Calculated properties

ZrTiSi4 (space group Amm2), (010) surface, 5.4 Å film / DFT-PBEsol / work function: 4.43 eV
β-gallium sesquioxide (100) surface, 11.9 Å slab / DFT-PBEsol / electron affinity: 4.87 eV; vs observed: electron affinity 4 eV (single crystal, (100) face, photoemission spectroscopy)
Al$_3$As$_2$Sb (space group #44) / SevenNet-l3i5 (machine-learned potential) / volume: 26.1 Å³/atom
Ba2AlTaO6 (space group P4/mmm), Ge substituting for Al, 1 in 4 / DFT-PBEsol (remark: doubtful) / net spin moment of the cell: 0.108 μB / largest spin moment on one atom: 0.021 μB